Formula & Space group & System & experimental value & Theory & Remark & Result \\
\hline
Rh2ZnB2 & I4/mmm & - & - & MACE-MPA-0 (machine-learned potential) & doubtful: it relaxed to a cell whose proportions differ from the given one's by over 8% & average volume per atom 11 Å³ per atom \\
orthorhombic Hf3Nb3Pd2 & Immm, no. 71 & - & - & r²SCAN+SOC & - & E_f -0.2 eV/atom \\
fluorite-type PtSn2 & - & (110) biaxial strain, ε = +2.4% & unstrained PtSn2 (Fm-3m): volume 22.25 Å³/atom (diffraction) & GGA-PBEsol & - & average volume per atom 23 Å³ per atom \\
TaO & R-3m & - & TaO (Fm-3m): volume 10.81 Å³/atom (diffraction) & GGA-PBEsol & - & average volume per atom 11 Å³ per atom \\
tetragonal MgIn2SnAs4 & I-42m, no. 121 & under 0.5 GPa & - & MACE-MPA-0+D3(BJ) (machine-learned potential) & without LO-TO splitting & top zone-centre optical mode 310 cm-1 \\
Rb3K3OSe2 & Fmm2 & - & - & LDA & - & harmonic average of the effective mass of holes over crystal directions 0.624 mₑ \\
hexagonal AgCuV2O4 & P-6m2, no. 187 & - & - & HSE & doubtful: it relaxed to a cell whose proportions differ from the given one's by over 8% & net spin moment 0.5 Bohr magnetons per atom \\
AlB3N4 & P-43m & -1.5% uniaxial strain along [110] & - & r²SCAN & - & E(ε) − E(0) 3.329 meV atom⁻¹; tension-positive uniaxial stress -9.835 GPa \\
monoclinic BaHfBi2O8 & C2/m, no. 12 & - & - & GGA-PBEsol & doubtful & harmonic average of the effective mass of holes over crystal directions 4.594 mₑ \\
tetragonal MoIr2Cu & P4/mmm, no. 123 & - & - & HSEsol & - & computed VBM–CBM gap 0.0 eV \\
tetragonal Mn3WV8 & P-4m2, no. 115 & - & - & AM05 & - & net spin moment 0.4 Bohr magnetons per atom \\
cubic ordered Ga0.75Al0.25N & P-43m, no. 215 & +0.8% [001] uniaxial strain & - & MACE-MPA-0 (machine-learned potential) & - & average volume per atom 11 Å³ per atom \\
tetragonal Rb2TeO4 & I4/mmm, no. 139 & - & - & GGA-PBEsol & - & static dielectric constant 15 \\
trigonal CoPdNi4 & P3m1, no. 156 & +1.2% [11-20] uniaxial strain & - & HISS & doubtful: the cell isn't fully relaxed & computed VBM–CBM gap 0.0 eV \\
BeMgZn2Te4 & P-42m & - & - & r²SCAN & - & static dielectric constant 9 \\
orthorhombic ScRuGa & Cmcm, no. 63 & - & - & GGA-PBEsol & doubtful & EPC constant λ 0.352; electron MFP at room temperature 10.78 nm \\